{"formula": "AgGe2Te3", "sg": "C2/c, monoclinic", "case": "+2% biaxial strain in the (010) plane, other dimensions held", "xc": "DFT (r2SCAN)", "average distance from each atom to its closest neighbor [angstrom]": 2.920, "shortest Ge–neighbor distance in the first coordination shell [angstrom]": 2.899, "longest Ge bond length in the first coordination shell [angstrom]": 3.068}
{"formula": "LaSeI", "sg": "Pnma", "xc": "hybrid DFT (HSE06)", "calculated band-gap energy [eV]": 3.7}
{"formula": "TaSiAs", "sg": "P3_112, trigonal", "xc": "mBEEF", "mean atomic volume [Å³/atom]": 15, "expt.": "TaSiAs (P4/nmm): volume 16.03 Å³/atom (diffraction)"}
{"formula": "BaAl2HfO6 (barium aluminum hafnium oxide)", "sg": "P4/mmm, tetragonal", "xc": "r2SCAN0", "calculated min. direct gap [eV]": 5.032}
{"formula": "C30H16N9", "sg": "P-1", "case": "at 2 GPa", "xc": "r2SCAN+D3(BJ)", "calculated band-gap energy [eV]": 0.0}
{"formula": "CsAgPdSe2", "sg": "Imm2", "xc": "DFT (r2SCAN)", "remark": "doubtful: the gap is so narrow that the bands may be inverted", "electron effective mass m* [mₑ]": 0.31}
{"formula": "NiPdIn2 intermetallic", "sg": "Pmmm, orthorhombic", "case": "Pmmm order", "xc": "DFT (PBEsol)", "mean atomic volume [Å³/atom]": 16}
{"formula": "NiAu2 intermetallic", "sg": "Cmmm, orthorhombic", "case": "Amm2 order", "xc": "MACE-MPA-0 (machine-learned potential)", "formation energy per atom [eV atom⁻¹]": 0.1}
{"formula": "MgMoN2", "sg": "P63/mmc", "case": "+1.5% biaxial strain in the (0001) plane", "xc": "CHGNet 0.3.0+D3(BJ) (machine-learned potential)", "E(ε) − E(0) [meV/atom]": 5.133, "direction-averaged in-plane stress σip (positive for tension) [GPa]": 5.594}
{"formula": "YO2 (yttrium oxide)", "sg": "P4_2/mnm, tetragonal", "xc": "DFT (r2SCAN)", "unit cell dimension a [angstrom]": 5.141, "lattice parameter c [angstrom]": 3.558, "ρ [g/cc]": 4.271, "average distance from each atom to its closest neighbor [angstrom]": 2.234}
{"formula": "Y3Ge7", "sg": "Cmmm", "case": "+2.4% biaxial strain in the (001) plane", "xc": "PET-OMat-S (machine-learned potential)", "E(ε) − E(0) [meV/atom]": 8.649, "direction-averaged in-plane stress σip (positive for tension) [GPa]": 2.642}
{"formula": "LiSbS2", "sg": "Pnma", "xc": "DFT (LDA)", "calculated band-gap energy [eV]": 1.5}
{"formula": "C18H15NO2", "sg": "P21", "case": "at 1.5 GPa", "xc": "rVV10", "mean atomic volume [Å³/atom]": 8, "expt.": "C18H15NO2 (P21) at ambient pressure: volume 9.53 Å³/atom (193 K, diffraction)"}
{"formula": "Nb6V5Ni intermetallic", "sg": "Immm, orthorhombic", "xc": "DFT (r2SCAN)", "mean atomic volume [Å³/atom]": 15}
{"formula": "YbSbO4", "sg": "I41/amd", "xc": "PET-OMat-S (machine-learned potential)", "bulk modulus B0 [GPa]": 131}
{"formula": "NbMoSiC3", "sg": "P3m1, trigonal", "case": "P3m1 order with 21% unlike pairs", "xc": "TM", "remark": "doubtful: a label or description may not fit the structure that was computed", "electronic density of states near the Fermi level (within about 0.4 eV) [states/eV per atom]": 0.475}